Simulation summary

Hg5S4O14 in C2, #5 / rev-vdW-DF2 / atomic volume: 15.9 Å^3/atom
Mn3B4 in Immm, #71 / r2SCAN / r2SCAN full-QHA average linear CTE at 300 K: 7.6 ×10⁻⁶ K⁻¹ / r²SCAN fraction of the positive part of CTE(300 K) compensated by modes with γ_i < 0: 0.00 %
Sc3ZrN4 in Cmmm, #65, (201) slab / r2SCAN / work function φ: 2.26 eV
ordered Ge0.5Si1.5As in C2/m, #12, temperature: 300 / Boltzmann equation in PET-MAD, on a structure that the potential relaxed and DFT didn't / relative coherence contribution to the lattice thermal conductivity at 300 K (BTE, machine-learned potential): 0.31 % / 4ph share of the total scattering rate of heat-carrying phonons at 300 K (phonon BTE with an ML potential): 5.9 % / Λ at κ_cum/κ_L = 0.5 (MLP-based phonon BTE, 300 K): 208.7 nm / BTE-calculated a-axis lattice thermal conductivity κ_L at T = 300 K using a machine learning potential (MLP): 9.77 W m-1 K-1 / κ_lat along the b axis at 300 K from the phonon Boltzmann equation with a machine-learned potential: 42.20 W m-1 K-1 / phonon thermal conductivity along the c axis at 300 K from the BTE with an ML potential: 19.28 W m-1 K-1
Bi3S4Br in C2/m, #12, (100) slab / r2SCAN / E_vac − E_VBM: 5.96 eV
aluminium diboride in Cmcm, #63 / r2SCAN / elastic shear modulus: 112 GPa / elastic modulus (E): 277 GPa [expt.: AlB2 (P6/mmm): Young's modulus 500 GPa (single crystal, platelets, tensile, in platelet plane)]
Cu2CdO4 in I41/a / r2SCAN+U / elastic shear modulus: 56 GPa / elastic modulus (E): 148 GPa
wurtzite aluminium arsenide, (11-20) slab / r2SCAN+rVV10 / γ_surf: 0.90 J/m^2
Dy3BiO3 in P-1 / r2SCAN / bulk modulus B: 72 GPa
γ-manganous sulfide in P6_3mc, #186 / r2SCAN / computed bandgap: 2.51 eV
CdSnP14 in Pnma, #62 / HSE06 / computed bandgap: 2.02 eV
KNaSb2Se4 in P1, (100) surface / r2SCAN+rVV10 (remark: may be polar) / γ_surf: 0.25 J/m^2
Lu2Sc4SiS5 in Cm, #8 / r2SCAN / heat of formation: -1.92 eV per atom
Mg7SiN6 in Ibam, (233) surface / r2SCAN (remark: perhaps lowered by a distortion) / γ_surf: 1.64 J/m^2
Na4Li3Se in P4/nmm / r2SCAN / atomic volume: 29.3 Å^3/atom
BiSb4S8 in F-43m, #216 / r2SCAN+rVV10 / transparency bandwidth above the lowest plasmon energy: 0.00 eV / hyperbolic bandwidth: 0.00 eV / CIELAB chroma: 4 / perceptual lightness L*: 68 / a*: -3 / yellowness (b*): -1
InAlO3 in P6_3/mmc, #194, (21-30) slab / r2SCAN / γ_surf: 1.44 J/m^2
LiSiBS4 in I-4, #82 / r2SCAN+rVV10 / calculated density: 2.28 g/cm^3 / formation energy with respect to competing phases: 10 meV/atom / cohesion energy: 4.43 eV per atom
CaNd3Sc4Te8 in R-3m, (12-32) surface / r2SCAN / γ_surf: 0.60 J/m^2
Fe3Ge in Pm-3m, #221 / r2SCAN / atomic volume: 12.3 Å^3/atom [expt.: Fe3Ge (P63/mmc): volume 12.21 Å³/atom (diffraction)]
Na4Ga3Ti3O12Cl in P-43n, #218 / HSE06 / computed bandgap: 6.05 eV
RbErSbF7 in Cmcm, #63 / HSE06 (remark: 4f levels left out) / computed bandgap: 5.95 eV
GeTa2O6 in C2/c, #15 / r2SCAN / heat of formation: -2.69 eV per atom
D024 ZrPt3 in P63/mmc, (20-21) surface / r2SCAN+rVV10 / γ_surf: 2.59 J/m^2